Simulation summary

When CdIn3AsTe4 (P1) is calculated with DFT (r2SCAN), the theoretical band gap is 1.0 eV. We ran r²SCAN+U on Cr3Ta8O24 (Pmm2) and found that its theoretical band gap is 0.0 eV. We ran hybrid DFT (HSE06) on HfMoN2 (P63/mmc) and found that its theoretical band gap is 0.0 eV. We ran hybrid DFT (HSE06) on CaIr2P2 (P3221) and found that its theoretical band gap is 0.7 eV. We ran an optimally tuned hybrid with spin-orbit coupling on Mg2Al2Te2Se3 (P-3m1) and found that its theoretical band gap is 2.9 eV. When Ba2YInTe5 (Cmc21) is calculated with hybrid DFT (HSE06), the theoretical band gap is 1.4 eV. Experiment gives Ba2YInTe5 (Cmc21) a band gap of 1.36 eV (powder, diffuse reflectance). When Ca4BiI5 (C2/m) is calculated with G0W0 with spin-orbit coupling, the theoretical band gap is 2.7 eV. When Pr4Pt3Te (P63/mmc) is calculated with hybrid DFT (HSE06) (remark: 4f levels left out), the theoretical band gap is 0.0 eV. When CdS (P6222) is calculated with HSE06+D3, the theoretical band gap is 1.6 eV. In experiments on CdS (wurtzite, P63mc), the band gap is 2.41 eV (direct). We ran G0W0 with spin-orbit coupling on Mg2Sn3O8 (P4332) and found that its theoretical band gap is 5.0 eV. We ran DFT (r2SCAN) on Gd2Ni2O5 (P4/mmm) and found that its theoretical band gap is 0.0 eV. When chalcopyrite AgGaTe2 is calculated with an optimally tuned hybrid with spin-orbit coupling, the theoretical band gap is 1.2 eV. Experiment gives it a band gap of 1.32 eV (chalcopyrite, direct). We ran hybrid DFT (HSE06) on SrNb2Sb2O9 (I4/mmm) and found that its theoretical band gap is 2.9 eV. When NaZn2InTe4 (I-42m) is calculated with DD-r²SCANH with spin-orbit coupling, the theoretical band gap is 1.9 eV. We ran r²SCAN+rVV10 on Tl4SnSe4 (P21/c) and found that its theoretical band gap is 1.4 eV. As measured, it has a band gap of 1.5 eV. When Au3GeP7 (P21/m) is calculated with hybrid DFT (HSE06), the theoretical band gap is 0.0 eV. When HfOS (P213) is calculated with hybrid DFT (HSE06), the theoretical band gap is 4.0 eV. We ran hybrid DFT (HSE06) on Gd2(CN2)NBr (Cmmm) and found that its theoretical band gap is 2.8 eV. We ran hybrid DFT (HSE06) on Dy2(CN2)3 (C2/m) (remark: 4f levels left out) and found that its theoretical band gap is 3.6 eV. We ran DD-r²SCANH with spin-orbit coupling on In3AlO6 (R-3) and found that its theoretical band gap is 4.4 eV. We ran TASK on GaAl4Sb5 (Imm2) and found that its theoretical band gap is 1.8 eV. Measurements on Al0.8Ga0.2Sb (alloy, F-43m) find a band gap of 1.49 eV (300 K, cast ingot, p-type 8.6e17 to 2.8e18 cm-3, optical). We ran r²SCAN+rVV10 on Mg4CoNi2C5 (P-1) and found that its theoretical band gap is 0.1 eV. When Nd2Sn2O7 (Fd-3m) is calculated with an optimally tuned hybrid (remark: 4f levels left out), the theoretical band gap is 5.1 eV. When it is measured, the band gap is 3.5 eV (pyrochlore). We ran DD-RSH-CAM on NaCaBeSi2O6F (P212121) and found that its theoretical band gap is 10.0 eV.